Simulation summary

Formula	Space group	Case	experiment	Method	Remark	Highest Γ-point phonon frequency [cm^-1]
MgGeS2	No. 186	-	-	DFT (LDA)	without LO-TO splitting	415
In2SSe2	No. 9	-	-	PET-OMAD-S+D3(BJ) (machine-learned potential)	without LO-TO splitting	339
Ga2Al3As5	No. 8	uniaxially strained by -0.8% along [100]	-	DFT (r2SCAN)	without LO-TO splitting	374
Mg3BN3 (magnesium boron nitride)	No. 123	(001) in-plane biaxial strain of -1.5%	-	DFT (r2SCAN)	without LO-TO splitting	1789
Mg5ZnS2Te4	P3m1	+2.4% biaxial strain in the (0001) plane	-	hybrid DFT (HSE06)	without LO-TO splitting	369
CaRhSi	No. 129	-	-	BLYP	without LO-TO splitting	314
NbPtGa	No. 216	-	-	PET-OMAD-S (machine-learned potential)	without LO-TO splitting	212
B19 TiAu	No. 51	(001) in-plane biaxial strain of +1.5%	-	EAM (force field)	without LO-TO splitting	203
Li2InGaSe4	No. 121	-	-	DFT (r2SCAN)	without LO-TO splitting	355
CuBSSe	No. 24	-	-	PET-MAD-S 1.6 (machine-learned potential)	without LO-TO splitting	619
YCuSn	No. 186	in the unit cell of YAuSn	-	DFT (r2SCAN)	without LO-TO splitting	176
VW	Fd-3m	on the lattice of TaW	-	PET-OMAD-S (machine-learned potential)	without LO-TO splitting	232
1T-hafnium diselenide	No. 164	uniaxially strained by -1.6% along [1-100]	-	r2SCAN+D3(BJ)	without LO-TO splitting	225
BaZnCd3	No. 107	-	-	vdW-DF2	without LO-TO splitting	133
NiCu2Zn	Fm-3m	-	-	optB88-vdW	without LO-TO splitting	237
powellite (calcium molybdate)	-	-	highest zone-centre phonon 879 cm⁻¹ (spontaneous Raman)	MACE-MPA-0 (machine-learned potential)	without LO-TO splitting	835
Ba2Sr2Ti2Te7Se	No. 1	P = 2 GPa	-	DFT (PBEsol)	without LO-TO splitting	345
GaAl2PBi2	No. 44	-	-	DFT (PBEsol)	without LO-TO splitting	413
Sr2HfO4	No. 55	-	-	hybrid DFT (HSE06)	without LO-TO splitting	647
HfSnGe2O8	Cmm2	-	-	DFT (PBEsol)	without LO-TO splitting	798
Hf2GaN	No. 166	-	-	PET-OMat-S (machine-learned potential)	without LO-TO splitting	527
Ni2AuSi	No. 123	-	-	HISS	without LO-TO splitting	281
ZrSSe	P21/m	-	-	optPBE-vdW	without LO-TO splitting	303
AcSCl	No. 216	(111) in-plane biaxial strain of +1%	-	HSE12	without LO-TO splitting	221
BaMg3La2	P4/mmm	-4.5% uniaxial strain along [110], other dimensions held	-	DFT (r2SCAN)	without LO-TO splitting	224
CdMgAsO4F	No. 15	-	-	SevenNet-l3i5 (machine-learned potential)	without LO-TO splitting	816
YAsS2	No. 8	-	-	DFT (r2SCAN)	without LO-TO splitting	368
HfPtGa	No. 194	-	-	optB88-vdW	without LO-TO splitting	238
Rb4Ta3NbO12	No. 229	in the unit cell of K4Ta3NbO12	-	DFT (r2SCAN)	without LO-TO splitting	884
SnTi2S6	No. 12	in the unit cell of SnTi2Se6	-	r2SCAN+rVV10	without LO-TO splitting	363
HfRuCoSi	No. 216	-	-	HSEsol	without LO-TO splitting	255
YInOSe2	No. 129	-	-	DFT (r2SCAN)	without LO-TO splitting	491